Calculated properties

Calculations on a (110) slab of NiCoMn2 (space group P4/mmm, tetragonal) (8.1 Å thick layer) with MEAM (force field) yield a surface formation energy of 1.09 J/m². Calculations on a (100) slab of high-temperature Ir2LaSi2 (6.3 Å thick layer) with DFT (PBEsol) yield a density of states N(E) averaged over approximately EF ± 0.2 eV of 0.567 states/eV per atom. Calculations on a neutral silicon-site vacancy (V_Si) (5-fold site) in AuSrSi3 (space group I4mm, tetragonal) (25-atom simulation cell, with respect to the elemental phases) with MACE-MPA-0 (machine-learned potential) yield a formation enthalpy of 1.24 eV. With DFT (PBE), we obtain for Sn2Si3C4Ge (space group P3m1, trigonal) a density of states N(E) averaged over approximately EF ± 0.4 eV of 0.101 states/eV per atom. Calculations on a neutral tin-site vacancy (V_Sn) in C15b Laves phase SnCu4Mg (24-atom simulation cell, with respect to the elemental phases) with DFT (r2SCAN) yield a formation enthalpy of 2.05 eV. With DFT (LDA), we obtain for SnTiSrBaO6 (space group Pmm2, orthorhombic) a Hill-averaged shear modulus GH of 98.30 GPa, a Young's modulus (Voigt–Reuss–Hill average) of 245.9 GPa, a Γ-point frequency of the computational cell's topmost phonon branch of 786.9 cm-1, a Poisson's ratio from the Hill-averaged bulk and shear moduli of 0.251, a longitudinal sound speed in the polycrystalline material of 6.785 km/s and an isotropic aggregate VS of 3.914 km/s. Calculations on MgSr2H6 (space group P-3m1, trigonal) with PBE0@PBE yield a calculated minimum direct energy gap of 4.859 eV. With DFT (PBEsol), we obtain for a (110) slab of niobium phosphide (space group I41md, tetragonal) (8.2 Å thick layer) an electron affinity (EA) of 3.99 eV. Calculations on a (10-10) slab of wurtzite gallium phosphide (6.6 Å thick layer) with PBE+D3(BJ) yield a calculated minimum direct energy gap of 1.740 eV. When GaP (P63mc) is measured, the band gap is 2.19 eV (nanostructure, film, 10 K, photoluminescence excitation). Calculations on ScNaSe2O6 (space group Pnma, orthorhombic) with hybrid DFT (HSE06) yield a calculated largest gap near EF of 5.359 eV and a calculated energy gap between occupied and unoccupied states of 5.359 eV. As measured, it has an optical gap of 5.5 eV (298 K, UV-vis diffuse reflectance). With DFT (LDA), we obtain for a (111) slab of cesium tellurium chloride (space group Fm-3m, cubic) (17.4 Å thick layer) an electron affinity (EA) of 3.86 eV. With rVV10, we obtain for ordered W0.5Mo0.5Se2 (space group Pmma, orthorhombic) a lattice parameter a of 13.15 Å, a b-axis length of 3.355 Å and a length of lattice vector c of 5.812 Å. With DFT (PBE), we obtain for substitutional zirconium on the hafnium site (Zr_Hf) (site 1 of 2) in VHf2N3 (space group P-3m1, trigonal) (8.33% Zr doping) a density of states N(E) averaged over approximately EF ± 0.4 eV of 0.463 states/eV per atom. With DFT (PBE), we obtain for substitutional antimony on the tantalum site (Sb_Ta) in a sheet of WTaSe4 (12.5% Sb doping) a density of states N(E) averaged over approximately EF ± 0.4 eV of 0.403 states/eV per atom. With DFT (PBEsol), we obtain for a neutral Ta vacancy in ZrTa4C5 (space group I4/m) (30-atom cell) an average outward displacement of the defect's nearest neighbors of 0.068 Å and a greatest distance moved by any host atom of 0.114 Å. With DFT (PBEsol), we obtain for substitutional tin on the aluminum site (Sn_Al) in Al4CuPt (space group I422, tetragonal) (1 out of 16) a density of states N(E) averaged over approximately EF ± 0.4 eV of 0.356 states/eV per atom. With DFT (PBE), we obtain for a (10-10) slab of breithauptite (nickel antimonide) (space group P63/mmc, hexagonal) (10.3 Å thick layer) a density of states N(E) averaged over approximately EF ± 0.2 eV of 0.692 states/eV per atom. With AM05, we obtain for Ti2ZrHfO8 (space group P2, monoclinic) a heat of formation of -3.31 eV per atom. Calculations on a neutral Se vacancy (next to 3 W) in WMo3S6Se2 (space group P3m1) (36-atom cell, from the pure elements) with PBE+D3(BJ) yield a formation enthalpy of 2.68 eV. With PW91, we obtain for a (110)-cut slab of RuAl (~8 Å thick, outermost Al replaced by Ga) a density of states N(E) averaged over approximately EF ± 0.2 eV of 0.923 states/eV per atom. With RPBE, we obtain for a (010) slab of zinc germanium nitride (space group P21/c, monoclinic) (15.9 Å thick layer) (remark: doubtful: it includes the strain energy of another functional's geometry) a surface formation energy of 1.23 J/m². With PBE0, we obtain for Mg2GeSiN4 (space group Pc, monoclinic) a calculated bandgap of 5.60 eV. With PBE+D3, we obtain for a (0001) slab of beta-silicon nitride (4.4 Å thick layer) an electron affinity (EA) of 4.62 eV. When Si3N4 (amorphous) is measured, the electron affinity is 2.1 eV. With HSE06@PBE, we obtain for a (100) slab of GaB2N3 (space group Imm2, orthorhombic) (6.8 Å thick layer) an electron affinity (EA) of 3.29 eV.